Computed values

The (001) surface of Cu2Zn3SiS6 (C2) (slab: large) was studied in the study of adsorption in HSE06+D4 (starting from r2SCAN's structures), where its CO adsorption energy (HSE06+D4) equals -0.74 eV.
ordered CaSe0.5S0.5 (R-3m) was studied in the study of doping limits (r2SCAN+rVV10, against HSE06's band edges), where its Fermi-level limit for hole doping, measured upward from the top of the valence band equals -0.52 eV, its n-type doping limit below the CBM equals -1.30 eV and its larger of the n-type and p-type doping limits equals -0.52 eV.
Within r²SCAN, the (116) V3Re2Os2Al surface (I4/mmm) is found to have a surface energy of 3.41 J m⁻².
Within r2SCAN+rVV10, MgCl2·2H2O (C2/m) is found to have a magnetic moment of 0.00 Bohr magnetons per atom.
NiGa2S4 (P-3m1) was studied in r2SCAN+rVV10, where its B_0 equals 46 GPa.
Within r²SCAN, the (012) Zr2W3Re surface (Pmma) is found to have a surface energy of 3.24 J m⁻².
SrZn3Ti4O12 (Im-3) was studied in r²SCAN, where its average volume per atom equals 10.4 Å³/atom.
CuAlO2 (Pna21) was studied in HSE06, where its ΔH_f equals -2.04 eV/atom.
Within r2SCAN+rVV10, the (001) surface of LiInSeS (C2/m) is found to have an ionisation potential from a semi-local functional of 6.55 eV and an electron affinity at the semilocal level of 4.50 eV.
Within r2SCAN+U, Ni2Si4O11 (P1) is found to have a magnetic moment of 0.24 Bohr magnetons per atom.
the (10-12) Mn5Si3 surface (P63/mcm) was studied in r²SCAN, where its E_vac − E_F equals 4.37 eV.
the (103) Sr2CdF6 surface (I4/mmm) was studied in r2SCAN+rVV10, where its surface energy equals 0.52 J m⁻².
Within r2SCAN+rVV10, the (001) Ta3Pd6Hg2 surface (Immm) is found to have an E_vac − E_F of 3.93 eV.
Within r²SCAN, Ir6CdSn2B3 (P-62m) is found to have an average volume per atom of 14.9 Å³/atom.
Within r²SCAN, La4Si2PO8Cl (P21/m) is found to have a magnetic moment of 0.00 Bohr magnetons per atom.
Within r2SCAN+rVV10, ilmenite-type zinc metagermanate is found to have a density ρ of 6.32 g/cm³, an energy relative to the most stable decomposition products of 13 meV atom⁻¹ and an atomisation energy per atom of 4.68 eV/atom.
Within r²SCAN, Y4Hf4N9 (Immm) is found to have a shear modulus of elasticity of 120 GPa and a Young's modulus of 296 GPa.
Experimentally, VO (Fm-3m) has a volume of 8.57 Å³/atom (diffraction). VO (Pmmn) was studied in r²SCAN, where its average volume per atom equals 9.7 Å³/atom.
BC2N (R3m) was studied in HSE06 with spin-orbit coupling, where its E_g,dir − E_g (HSE06+SOC) equals 2.23 eV and its spin–orbit lowering of the HSE06 gap E_g equals 0.00 eV.
In the lab, DyRhIn (P-62m) shows a volume of 20.84 Å³/atom (diffraction). DyRhIn (P-62m) was studied in r²SCAN, where its average volume per atom equals 20.9 Å³/atom.
K2Ca4Si8O21 (P-1) was studied in DD-r2SCANH, where its minimum direct energy gap less the fundamental gap with the dielectric-dependent hybrid DD-r²SCANH equals 0.02 eV.
ordered In2Se0.5S2.5 (Pmmn) was studied in HSE06 with spin-orbit coupling where it matters, averaged at 300 K, over all directions, where its average effective mass of holes with the HSE06 hybrid functional equals 0.89 m_e.
Sr2BiI (R-3m) was studied in r2SCAN+rVV10, where its density ρ equals 5.27 g/cm³, its energy relative to the most stable decomposition products equals 14 meV atom⁻¹ and its atomisation energy per atom equals 3.44 eV/atom.
Ni4TiO6 (Fddd) was studied in r2SCAN+U, where its site magnetic moment (max.) equals 1.68 μB, its net magnetization equals 0.00 T and its energy advantage of parallel spin alignment over the best alternative arrangement equals -62 meV per magnetic atom.